Computed values

Zn2InSb2 [I4/mmm] | r2SCAN+SOC | volume 25.4 Å³/atom
ordered Ga0.75Al0.25N [Cm] | r2SCAN | computed smallest direct gap 2.868 eV [lab value: Ga0.75Al0.25N (alloy, P63mc): band gap = 3.95 eV (film, 106 nm, 300 K, spectroscopic ellipsometry)]
HfNb3Mo2Ge4 [Amm2] | PET-OMat-S (machine-learned potential) | bulk modulus 173 GPa
Pt2VMoSe8 [P2/m] | r2SCAN+rVV10 | formation energy -0.47 eV/atom
Pb5BeS3Se3 [P3m1] | r2SCAN | computed smallest direct gap 1.345 eV
TaNa2CsSe4 [I-42m], in the unit cell of CsNa2VSe4 | PBEsol | mean distance to the nearest neighbour 2.656 Å | mean distance from the Ta site to its 4 nearest neighbours 2.394 Å
Na2ZrSeO6 [R-3] | PBEsol | bulk modulus 149 GPa
Ni2PdTa [P4/mmm] | PBEsol+SOC | density of states within about 0.2 eV of the Fermi level 1.256 states/eV per atom